Simulation summary

Within PBEsol, TiIrHgAl [F-43m] is found to have a formation energy per atom of -0.37 eV/atom.
Within PBEsol, Al2GaPAs2 [I-4m2] (remark: without LO-TO splitting) is found to have a highest-frequency Γ mode without LO–TO splitting of 414 cm-1.
W2NbZrGe2 [P4mm] (on the lattice of ZrNbV2Ge2) was studied in PBEsol, where its density of states within about 0.2 eV of the Fermi energy equals 0.483 states/eV per atom, its orientationally averaged unscreened plasma frequency equals 4.632 eV, its Drude ħω_p (ab-plane component) equals 5.121 eV, its c-axis Drude plasma frequency equals 3.454 eV, its orientation-averaged ρλ product equals 12.87 10⁻¹⁶ Ω m² and its basal-plane ρλ equals 11.09 10⁻¹⁶ Ω m².
PtZnH6 [R-3] was studied in r2SCAN, where its lowest optical phonon frequency at Γ (imaginary shown as negative) equals 37.09 cm-1.
Within MACE-MPA-0 (machine-learned potential), CrNi2Ag [P4/mmm] is found to have a shear modulus (VRH average) of 62.61 GPa, a Hill-averaged Young's modulus of 164.0 GPa, a c11 of 251.7 GPa, a c12 of 59.96 GPa, a c13 of 119.6 GPa and a c33 of 188.7 GPa.
FeLaF6 [Fm-3m] (-0.8% biaxial strain in the (110) plane) was studied in r2SCAN, where its average volume per atom equals 19.3 A^3/atom.
Ta6CN5 [P-31m] was studied in HSE12, where its calculated VBM–CBM gap equals 0.00 eV.
Within r2SCAN, GaIn5P6 [P3m1] is found to have an electron effective mass of 0.11 m₀.
CsNa2BiBr6 [R3] (-1.2% biaxial strain in the (0001) plane) was studied in r2SCAN (remark: without LO-TO splitting), where its highest-frequency Γ mode without LO–TO splitting equals 172 cm-1.
Ta3NbVN5 [P3m1] was studied in MACE-MPA-0 (machine-learned potential), where its average volume per atom equals 10.5 A^3/atom.
Within PBEsol+U, MoSe3 [Imma] is found to have a calculated VBM–CBM gap of 0.00 eV.
Within PBEsol, Ca2HgF6 [Immm] (+2.4% biaxial strain in the (001) plane) is found to have a low-frequency dielectric constant of 10.2.
ordered CdAs1.5P0.5 [C2] was studied in HSE06, where its calculated VBM–CBM gap equals 1.09 eV.
Within PBEsol, LiRbSe [P-6m2] is found to have a K_0 of 23 GPa.
Pb2SnSe3 [Immm] was studied in HSE06, where its calculated VBM–CBM gap equals 0.33 eV. As measured, Pb2SnSe3 (alloy, Fm-3m) has a band gap of 0.1 eV (film, doped, 2 K, infrared Landau-level magneto-spectroscopy).
3R-CuLaO2 (+2.4% biaxial strain in the (0001) plane, other dimensions held) was studied in HSE06 (remark: without LO-TO splitting), where its highest-frequency Γ mode without LO–TO splitting equals 618 cm-1. Measurements on unstrained CuLaO2 (3-layer polytype, R-3m) find a highest zone-centre phonon of 652 cm⁻¹ (powder, Raman).
VNaOCl4 [C2] was studied in rVV10 (remark: doubtful), where its hole eff. mass (directional harmonic avg.) equals 3.244 m₀.
Within PBEsol, Nb2SrO6 [C2/m] (remark: doubtful) is found to have a hole eff. mass (directional harmonic avg.) of 1.232 m₀.
Within SevenNet-l3i5 (machine-learned potential), Al4NiCo5Mo2 [I4/mmm] is found to have a transverse elastic wave velocity in the polycrystal of 3.110 km s⁻¹ and a Debye temperature from elastic constants of 449.1 K.
Al6PAs5 [P-4m2] (at 3 GPa) was studied in r2SCAN, where its average volume per atom equals 21.7 A^3/atom.
β-BeO (+3% uniaxial strain along [100]) was studied in PBEsol, where its average volume per atom equals 7.2 A^3/atom. Measurements on unstrained BeO (P42/mnm) find a volume of 6.97 Å³/atom (diffraction).
Y2CoNiIn4 [Amm2] was studied in PBEsol, where its longitudinal sound velocity v_l (polycrystalline) equals 4.324 km s⁻¹, its transverse elastic wave velocity in the polycrystal equals 2.276 km s⁻¹ and its Debye temperature from elastic constants equals 279.2 K.
N [C2221] was studied in LDA (remark: doubtful: the cell isn't fully relaxed; without LO-TO splitting), where its highest-frequency Γ mode without LO–TO splitting equals 2326 cm-1. Experiment gives N2 (Pa-3) a highest zone-centre phonon of 2328 cm⁻¹ (Raman).
Within r2SCAN, ZnCdMg2Se4 [Amm2] is found to have a low-frequency dielectric constant of 8.2.
Within r2SCAN, zincblende MgTe (-1% uniaxial strain along [001]) is found to have a low-frequency dielectric constant of 7.3. Measurements on unstrained MgTe (β, wurtzite, P63mc) find a static permittivity of 6.1.
Within LDA, 3R-InAgO2 (+1% uniaxial strain along [11-20]) is found to have an average volume per atom of 14.4 A^3/atom. In experiments on unstrained InAgO2 (R-3m), the volume is 14.63 Å³/atom (diffraction).
PbZn3S4 [P-43m] was studied in PBEsol, where its hole eff. mass (directional harmonic avg.) equals 0.817 m₀.
Within EAM (force field), Ti2Ag5Au [Cmmm] is found to have a shear modulus (VRH average) of 30.95 GPa, a Hill-averaged Young's modulus of 85.32 GPa, a maximum zone-centre phonon frequency ω_max of the modelled cell of 224.3 cm-1, a Poisson's ratio ν_H in the Hill approximation of 0.378, a longitudinal sound velocity v_l (polycrystalline) of 3.979 km s⁻¹ and a transverse elastic wave velocity in the polycrystal of 1.760 km s⁻¹.
Ga4Pb3CdO10 [P1] was studied in SevenNet-0 (machine-learned potential), where its average volume per atom equals 16.5 A^3/atom.
BeBa3N2O [P4/mmm] was studied in r2SCAN (remark: without LO-TO splitting), where its highest-frequency Γ mode without LO–TO splitting equals 1197 cm-1.
PtS2 [Fd-3m] was studied in PBEsol, where its Poisson's ratio ν_H in the Hill approximation equals 0.289, its longitudinal sound velocity v_l (polycrystalline) equals 3.591 km s⁻¹, its transverse elastic wave velocity in the polycrystal equals 1.956 km s⁻¹ and its Debye temperature from elastic constants equals 237.0 K.
Within HSE06, BiAgBa [P63/mmc] is found to have a formation energy per atom of -0.80 eV/atom.